1. Hf4TiS10 (space group P-1): optB88-vdW calculated widest band gap in the vicinity of the Fermi level 0.384 eV, calculated electronic gap between occupied and empty levels 0.384 eV
2. trigonal Ta2Mg4Se9 (space group P-3c1), neutral O in an interstitial position, supercell of 30 atoms: PBEsol calculated widest band gap in the vicinity of the Fermi level 0.588 eV, calculated electronic gap between occupied and empty levels 0.588 eV
3. rhombohedral HfSiC2 (space group R3m), neutral vacancy on the Si sublattice, supercell of 28 atoms: PBE0 (remark: doubtful: the moment doesn't fit the electron count, so bands are partly filled on this k-mesh) calculated widest band gap in the vicinity of the Fermi level 0.572 eV, calculated electronic gap between occupied and empty levels 0.000 eV, M_tot per cell 1.25 Bohr magnetons, largest single-site spin moment (m_max) 0.188 Bohr magnetons
4. trigonal Sc2Ge2Te5 (space group P-3m1), neutral vacancy on the Te sublattice (next to 3 Ge and 3 Sc), supercell of 36 atoms: LDA calculated widest band gap in the vicinity of the Fermi level 0.315 eV, calculated electronic gap between occupied and empty levels 0.315 eV
5. rhombohedral MgSiN2 (space group R3m): HSE06@PBE calculated widest band gap in the vicinity of the Fermi level 2.850 eV, calculated electronic gap between occupied and empty levels 2.850 eV [expt.: MgSiN2 (Pna21): band gap = 5.6 eV (X-ray emission and absorption)]
6. tetragonal AlGa2ScN4 (space group P-42m), Y replacing Al, 1 of 4 replaced: PBE calculated widest band gap in the vicinity of the Fermi level 2.117 eV, calculated electronic gap between occupied and empty levels 2.117 eV
7. triclinic Sc4Se3Te3 (space group P1), neutral vacancy on the Te sublattice (site 1 of 2), supercell of 30 atoms: HSE06 calculated widest band gap in the vicinity of the Fermi level 1.082 eV, calculated electronic gap between occupied and empty levels 0.353 eV
8. trigonal Al3PAsSb (space group P3m1), neutral vacancy on the Al sublattice (next to 3 As and 1 Sb), supercell of 24 atoms: HSE03 (remark: doubtful: the moment doesn't fit the electron count, so bands are partly filled on this k-mesh) calculated widest band gap in the vicinity of the Fermi level 0.805 eV, calculated electronic gap between occupied and empty levels 0.000 eV, M_tot per cell 0.501 Bohr magnetons, largest single-site spin moment (m_max) 0.152 Bohr magnetons
9. cubic Au2RbK (space group Fm-3m), neutral antisite Rb on the K sublattice, supercell of 32 atoms: PBE0 (remark: doubtful: the run may have ended in a false, metastable or unconverged electronic or spin state) calculated widest band gap in the vicinity of the Fermi level 0.918 eV, calculated electronic gap between occupied and empty levels 0.918 eV
10. Sb4Se3Te3, atomically thin sheet: PBE0@PBE calculated widest band gap in the vicinity of the Fermi level 1.141 eV, calculated electronic gap between occupied and empty levels 1.141 eV
11. hexagonal MoWS4 (space group P-6m2): optB88-vdW calculated widest band gap in the vicinity of the Fermi level 0.804 eV, calculated electronic gap between occupied and empty levels 0.804 eV [expt.: MoWS4 (alloy, P63/mmc): band gap = 1.4 eV (photoluminescence at ambient conditions)]
12. monoclinic Zn3Mg2O5 (space group Cm): PBEsol calculated widest band gap in the vicinity of the Fermi level 1.577 eV, calculated electronic gap between occupied and empty levels 1.577 eV [expt.: Zn0.6Mg0.4O (alloy, wurtzite, P63mc): optical gap = 4.35 eV (film, 298 K, direct-gap plot, excitonic edge, barrier layer, optical transmittance)]
13. rhombohedral AlGaPAs (space group R3m), Si replacing Ga, 1 of 7 replaced: B3LYP calculated widest band gap in the vicinity of the Fermi level 1.521 eV, largest single-site spin moment (m_max) 0.062 Bohr magnetons
14. tetragonal TiPbO3, +2% biaxial strain in the (001) plane: SCAN calculated widest band gap in the vicinity of the Fermi level 2.054 eV, calculated electronic gap between occupied and empty levels 2.054 eV
15. 2H-MoSe2 (space group P6_3/mmc), Nb replacing Mo, +3.6% (0001) epitaxial strain, dopant fraction 1/8: PBE calculated widest band gap in the vicinity of the Fermi level 0.420 eV, calculated electronic gap between occupied and empty levels 0.000 eV [expt.: undoped MoSe2 (2H, P63/mmc): band gap = 1.1 eV (indirect)]
16. cubic Rh4ZnMgO8 (space group F-43m), neutral vacancy on the O sublattice (next to 3 Rh and 1 Zn), supercell of 28 atoms: PBEsol+U calculated widest band gap in the vicinity of the Fermi level 0.654 eV, calculated electronic gap between occupied and empty levels 0.654 eV
17. orthorhombic GeSi3 (space group Pmn2_1), +1.5% biaxial strain in the (001) plane: HSE06 calculated widest band gap in the vicinity of the Fermi level 0.910 eV, calculated electronic gap between occupied and empty levels 0.910 eV
18. trigonal Zn8S7Se (space group P3m1), Li replacing Zn (site 4 of 8), with 4.17% lithium: PBE calculated widest band gap in the vicinity of the Fermi level 1.724 eV, calculated electronic gap between occupied and empty levels 0.000 eV
19. trigonal Ag3IBr2 (space group P-3m1): LAK calculated widest band gap in the vicinity of the Fermi level 1.564 eV, calculated electronic gap between occupied and empty levels 1.564 eV
20. rhombohedral Sn2AlLiO6 (space group R3): PBE+D3 calculated widest band gap in the vicinity of the Fermi level 2.539 eV, calculated electronic gap between occupied and empty levels 2.539 eV
21. cubic Rb3CsH4 (space group Pm-3m), neutral vacancy on the H sublattice (next to 2 Cs and 4 Rb), supercell of 32 atoms: PBE calculated widest band gap in the vicinity of the Fermi level 2.108 eV, calculated electronic gap between occupied and empty levels 0.000 eV
22. Ba4Ti2PtO10 (space group Cmce): HSE06+D3(BJ) calculated widest band gap in the vicinity of the Fermi level 3.710 eV, calculated electronic gap between occupied and empty levels 3.710 eV
23. Al2AsSb (space group P3m1), neutral As-on-Sb antisite (site 3 of 3), 48-atom cell: PBEsol calculated widest band gap in the vicinity of the Fermi level 0.426 eV, calculated electronic gap between occupied and empty levels 0.426 eV
24. triclinic Ge2Sb4SeTe7 (space group P1): r2SCAN+rVV10 calculated widest band gap in the vicinity of the Fermi level 0.293 eV, calculated electronic gap between occupied and empty levels 0.293 eV
25. tetragonal SrLi4Se2Br2 (space group P4/mmm), Sb replacing Se, 1 of 8 replaced: PBEsol calculated widest band gap in the vicinity of the Fermi level 0.885 eV, calculated electronic gap between occupied and empty levels 0.298 eV
26. rhombohedral GeSe: PBEsol calculated widest band gap in the vicinity of the Fermi level 0.282 eV, calculated electronic gap between occupied and empty levels 0.282 eV [expt.: GeSe (Pnma): band gap = 1.2 eV (optical)]
27. Li2TaNbO6 (space group R3): PBE0@PBE calculated widest band gap in the vicinity of the Fermi level 6.148 eV, calculated electronic gap between occupied and empty levels 6.148 eV
28. trigonal ZnMgO2 (space group P3m1), neutral vacancy on the O sublattice (next to 1 Mg and 3 Zn), biaxially strained by +1.5% in the (0001) plane, cell of 36 atoms: HSE06@PBE calculated widest band gap in the vicinity of the Fermi level 3.061 eV, calculated electronic gap between occupied and empty levels 3.061 eV [expt.: Mg0.5Zn0.5O (alloy): band gap = 4.5 eV (film)]
29. hexagonal AlGaIn2O6 (space group P-6m2), Cd replacing In, 1 of 6 replaced: PBE calculated widest band gap in the vicinity of the Fermi level 1.530 eV, calculated electronic gap between occupied and empty levels 0.000 eV
30. orthorhombic In2Sc3Y2N7 (space group Imm2), Pb replacing In (site 1 of 2), 1 of 4 replaced: PBE (remark: doubtful: the moment doesn't fit the electron count, so bands are partly filled on this k-mesh) calculated widest band gap in the vicinity of the Fermi level 0.438 eV, calculated electronic gap between occupied and empty levels 0.000 eV
31. orthorhombic LaOBiTe2 (space group Cmme): HSE06@PBE calculated widest band gap in the vicinity of the Fermi level 0.898 eV, calculated electronic gap between occupied and empty levels 0.898 eV
32. monoclinic Si5C2Ge3 (space group C2), neutral antisite Ge on the Si sublattice (site 2 of 3), supercell of 30 atoms: r2SCAN calculated widest band gap in the vicinity of the Fermi level 0.806 eV, calculated electronic gap between occupied and empty levels 0.806 eV